Calculated properties

[MS2] Ba2Cu3O4Cl2 (space group I4/mmm): E_form = -1.65 eV/atom
[r2SCAN+D3] Co2Si (space group Pnma): E_form = -0.36 eV/atom [lab value: formation enthalpy = -115 kJ/mol, or -0.399 eV/atom (298 K)]
[PBEsol] Cs2In2(Te4O10)(TeO3)2 (space group P-1): E_form = -1.32 eV/atom
[PBE0] Ni2MnIn (space group Fm-3m): E_form = -0.33 eV/atom [lab value: formation enthalpy = -98 kJ/mol (give or take 0.021, by direct reaction calorimetry)]
[HSEsol] MoPt (space group Pmma): E_form = -0.38 eV/atom
[r2SCAN+D4] tetragonal KO2 (space group I4/mmm): E_form = -0.97 eV/atom [lab value: formation enthalpy = -284.5 kJ/mol, or -0.9829 eV/atom (tetragonal, 298 K)]
[BEEF-vdW] GaMo4S8 (space group F-43m): E_form = -0.77 eV/atom
[BEEF-vdW] K4Nb2S11 (space group Pca21): E_form = -0.96 eV/atom
[LDA] rock-salt SmTe (space group Fm-3m), 4f states included as valence states: E_form = -1.69 eV/atom
[r2SCANh] Cs2CuNbSe4 (space group Fddd): E_form = -1.21 eV/atom
[optB86b-vdW] Sc5Ge3 (space group P6_3/mcm): E_form = -0.90 eV/atom
[rev-vdW-DF2] hexagonal Na3Sb (space group P63/mmc): E_form = -0.46 eV/atom [lab value: formation enthalpy = -219.5 kJ/mol (298 K)]
[AM05] B19 TiPt (space group Pmma): E_form = -0.93 eV/atom
[BEEF-vdW] Ti2Ag (space group I4/mmm): E_form = -0.03 eV/atom [lab value: formation enthalpy = -6.901 kJ/mol (powder, direct synthesis calorimetry)]
[r2SCANh] SeO2 (space group P4_2/mbc): E_form = -0.68 eV/atom [lab value: formation enthalpy = -225 kJ/mol (298 K)]
[PBE0] rhombohedral Bi2Te3 (space group R-3m): E_form = -0.26 eV/atom [lab value: formation enthalpy = -78.24 kJ/mol (298 K)]
[r2SCANh] thenardite (Na2SO4) (space group Fddd): E_form = -1.98 eV/atom [lab value: formation enthalpy = -1387.1 kJ/mol, or -2.0537 eV/atom (298.15 K)]
[RPBE] KInSe2 (space group C2/c): E_form = -0.90 eV/atom
[B3LYP] NiAs-type PtSn: E_form = -0.61 eV/atom [lab value: formation enthalpy = -117 kJ/mol (NiAs type, 298 K)]
[PBE] MoBr3 (space group Pmmn): E_form = -0.60 eV/atom [lab value: MoBr3 (phase not stated): formation enthalpy = -284 kJ/mol (298 K)]
[LAK] rock-salt LaTe: E_form = -1.64 eV/atom [lab value: formation enthalpy = -279.2 kJ/mol, or -1.447 eV/atom (298 K, Knudsen effusion mass spectrometry)]
[vdW-DF2] TiS3 (space group P2_1/m): E_form = -1.04 eV/atom
[optB88-vdW] RbCu2VS4 (space group Ama2): E_form = -0.92 eV/atom
[RPBE] Li2MoO4 (space group R-3): E_form = -2.13 eV/atom [lab value: formation enthalpy = -363.36 kcal/mol (298 K)]
[BLYP] AsI3 (space group R-3) (remark: it relaxed far from the starting structure): E_form = -0.22 eV/atom [lab value: formation enthalpy = -58.2 kJ/mol (D0_5, trigonal, 298 K)]
[revTPSS] SrB4O7 (space group Pmn21): E_form = -2.63 eV/atom [lab value: formation enthalpy = -3332.6 kJ/mol (orthorhombic, 298 K)]
[optB88-vdW] ferroelectric LiTaO3 (space group R3c): E_form = -2.97 eV/atom [lab value: formation enthalpy = -1416 kJ/mol (rhombohedral, powder, 298 K, oxide melt solution calorimetry with thermochemical cycle)]
[RPBE] A15 Nb3Ir: E_form = -0.44 eV/atom
[BEEF-vdW] Sr2SnS3F2 (space group Pnma): E_form = -2.28 eV/atom
[HSE06] TlBiTe2 (space group R-3m): E_form = -0.34 eV/atom
[RPBE] Tl2O (space group R-3m) (remark: it relaxed far from the starting structure): E_form = -0.53 eV/atom [lab value: formation enthalpy = -0.607 eV/atom (298 K)]
[revPBE+D3] rock-salt HfN (space group Fm-3m): E_form = -1.79 eV/atom [lab value: formation enthalpy = -373.6 kJ/mol (cubic, 298 K)]